{"formula": "D03 triiron aluminide", "xc": "r2SCAN", "a-axis length [Å]": 5.788, "density [g/cm^3]": 6.662, "nearest-neighbor distance averaged over all atoms [Å]": 2.506, "shortest Fe–X distance (X in the first shell) [Å]": 2.506, "distance from Fe to its farthest first-shell neighbor [Å]": 2.506, "experiment": "a = 5.78 Å (face-centred cubic), density 6.72 g/cm³ (DO3, listed for Cr-containing Fe3Al (about 5% Cr, minor Mo, Nb, Zr, B))"}
{"formula": "ThCr2Si2-type Co2LaP2", "sg": "I4/mmm, no. 139", "case": "external pressure of 6 GPa", "xc": "r2SCAN", "a-axis length [Å]": 3.777, "cell length c [Å]": 10.66, "density [g/cm^3]": 6.958, "nearest-neighbor distance averaged over all atoms [Å]": 2.368, "shortest P–X distance (X in the first shell) [Å]": 2.185, "distance from P to its farthest first-shell neighbor [Å]": 2.185, "experiment": "Co2LaP2 (I4/mmm) at ambient pressure: a = 3.815, c = 11.04 Å"}
{"formula": "CaSrF2", "sg": "R-3m, no. 166", "xc": "r2SCAN", "a-axis length [Å]": 4.140, "cell length c [Å]": 18.62, "density [g/cm^3]": 2.988, "nearest-neighbor distance averaged over all atoms [Å]": 2.338}
{"formula": "Ga2FeSi", "sg": "P63/mmc, no. 194", "case": "-2.4% isotropic strain within the (0001) plane", "xc": "r2SCAN", "a-axis length [Å]": 3.879, "cell length c [Å]": 7.979, "density [g/cm^3]": 7.136, "nearest-neighbor distance averaged over all atoms [Å]": 2.406, "shortest Fe–X distance (X in the first shell) [Å]": 2.239, "distance from Fe to its farthest first-shell neighbor [Å]": 2.628}
{"formula": "copper germanium sulphide", "sg": "Imm2, no. 44", "xc": "r2SCAN", "a-axis length [Å]": 3.749, "unit-cell edge length b [Å]": 11.10, "cell length c [Å]": 5.276, "density [g/cm^3]": 4.474, "nearest-neighbor distance averaged over all atoms [Å]": 2.247, "experiment": "Cu2GeS3 (β, cubic, F-43m): density 4.45 g/cm³ (experimental)"}
{"formula": "HgBiOS", "sg": "C2", "xc": "r2SCAN", "a-axis length [Å]": 5.518, "unit-cell edge length b [Å]": 5.494, "cell length c [Å]": 11.55, "density [g/cm^3]": 8.789, "nearest-neighbor distance averaged over all atoms [Å]": 2.329, "conventional-cell β [°]": 99.03}
{"formula": "CN", "sg": "Pnnm", "xc": "HSE06", "a-axis length [Å]": 3.912, "unit-cell edge length b [Å]": 5.262, "cell length c [Å]": 2.357, "density [g/cm^3]": 3.562, "nearest-neighbor distance averaged over all atoms [Å]": 1.423, "shortest C–X distance (X in the first shell) [Å]": 1.423, "experiment": "a = 3.935 Å (single crystal, synchrotron single-crystal XRD, on the paper's own axes)"}
{"formula": "RbFr2H3", "sg": "I4/mmm, no. 139", "xc": "r2SCAN", "a-axis length [Å]": 4.502, "cell length c [Å]": 19.00, "density [g/cm^3]": 4.608, "nearest-neighbor distance averaged over all atoms [Å]": 3.081}